crystal & symmetry & system & method & remark & result & experiment \\
\hline
PdRu & R$\bar{3}$m, #166 & 1/1 superlattice & PBEsol & - & calculated band gap 0.0 eV & - \\
NiMnY$_{2}$O$_{6}$ & P$\bar{3}$m1, #164 & 2/2 superlattice & LDA & - & largest spin moment on one atom 3.355 μB & NiMnY2O6 (P21/c): ordered moment 3.12 μB (for Mn, 10 K, neutron powder diffraction) \\
BaSrCa2N2Cl2 & R3m & 2 + 2 superlattice & PBE & - & volume 22 Å³/atom & - \\
ZrTe2 & - & sheet, two layers, parallel, Te over a deeper Te & rev-vdW-DF2 & - & density of states within about 0.2 eV of the Fermi level 0.313 states/eV per atom & - \\
Zn$_{2}$TeSe & P3m1, #156 & - & PET-MAD-S 1.6 (machine-learned potential) & - & volume 26 Å³/atom & - \\
MoSeTe & - & nanosheet, 180°-twisted bilayer, Se-on-Te stacking & LDA & doubtful & ionization energy 4.4 eV & - \\
BiSbSeTe$_{2}$ & - & nanosheet, 180°-twisted bilayer, Te-on-Bi stacking & PBE+D3(BJ) & doubtful & electron affinity 5.0 eV & - \\
NbWS4 & P-6m2 & - & PBE+D3(BJ) & doubtful & density of states within about 0.4 eV of the Fermi level 0.360 states/eV per atom & - \\
monoclinic ordered In₀.₅Ga₀.₂₅Al₀.₂₅Sb & Pm & - & PBE & - & volume 33 Å³/atom & - \\
VS2 & - & sheet & LDA & - & work function 5.7 eV & - \\
PbAl$_{2}$GeI$_{2}$ & - & nanosheet, bilayer, parallel stacking, I over Pb & LDA & - & density of states within about 0.2 eV of the Fermi level 0.342 states/eV per atom & - \\
SnVSe$_{2}$S$_{2}$ & Pm, #6 & 1/1 superlattice & r²SCAN & - & density of states within about 0.4 eV of the Fermi level 0.442 states/eV per atom; spin polarisation near the Fermi level 56.51 %; largest spin moment on one atom 1.259 μB & - \\